First-principles data

1. Sn5HgSe6 (space group C2/m), (010) surface, 6.3 Å film: DFT-PBEsol density of states N(E) averaged over approximately E$_F$ ± 0.2 eV 0.296 states/eV per atom
2. SnInNi$_2$ (space group Pmm2), Ni-site Co (site 1 of 4), on 1 of 12 sublattice sites: DFT-r2SCAN density of states N(E) averaged over approximately E$_F$ ± 0.4 eV 0.489 states/eV per atom
3. CoSi (space group Pnma), (100) surface, 5.3 Å film: DFT (LDA) (remark: doubtful: it includes the strain energy of another functional's geometry) E$_{surf}$ 3.34 J m⁻²
4. Co$_3$WTi$_2$Ge$_3$ (space group Amm2): PET-OMat-S (machine-learned potential) arithmetic mean of the Voigt and Reuss shear moduli 82.20 GPa, Hill Young's modulus E$_H$ 214.9 GPa, Poisson's ratio from the Hill-averaged bulk and shear moduli 0.307, longitudinal sound velocity v$_l$ (polycrystalline) 5.695 km/s, polycrystalline transverse sound velocity 3.005 km/s, elastic Debye temperature θ$_D$ 418.4 K
5. cobalt metal(111) slab (space group Fm$\bar{3}$m), 8.0 Å thick: PBEsol+SOC calculated energy gap 0.00 eV; vs observed: bulk Co (A1, Fm-3m): band gap = 0 eV (metallic, no gap)
6. Sc$_5$SiS$_5$(100) slab (space group C2/m), 5.5 Å thick: BEEF-vdW vacuum work function 4.19 eV
7. Al$_4$Bi$_2$O$_9$ (space group Pbam), Al-site In (6-fold site), on 1 of 8 sublattice sites: DFT-r2SCAN substitution energy 4.51 eV
8. ZrBaN$_2$(100) slab (space group P4/nmm), 4.1 Å thick: GW (G₀W₀@r²SCAN) calculated smallest valence-to-conduction band gap at the same k-point 2.882 eV; vs observed: bulk ZrBaN2 (P4/nmm): smallest direct gap = 1.99 eV (298 K, diffuse reflectance)
9. ZnMg$_6$CaO$_8$ (space group P4/mmm), neutral Li at an interstitial site, supercell size: 32 atoms: DFT-HSE06 calculated widest DOS gap near the Fermi level E$_F$ 3.541 eV, calculated energy separation between the highest filled and lowest empty states 0.000 eV
10. Ga$_2$Au$_3$AgTi$_2$ (space group P4mm): DFT-PBEsol density of states N(E) averaged over approximately E$_F$ ± 0.4 eV 0.685 states/eV per atom, spin polarization near E$_F$ 0.69 %, largest local magnetic moment (spin contribution) 0.624 μB, enthalpy of mixing ΔH$_{mix}$ from the P4/mmm end members TiAu$_2$Ga and TiAg$_2$Ga -7.999 meV/atom
11. FeAlF6 (space group R-3), neutral Fe-on-Al antisite, 32-atom cell: DFT-r2SCAN net magnetic moment of the simulation cell (spin only) 25 μB, largest local magnetic moment (spin contribution) 4.212 μB
12. AlAu(100) slab (space group I4/mcm), 13.1 Å thick: HSE03+SOC (remark: doubtful: it includes the strain energy of another functional's geometry) E$_{surf}$ 0.65 J m⁻²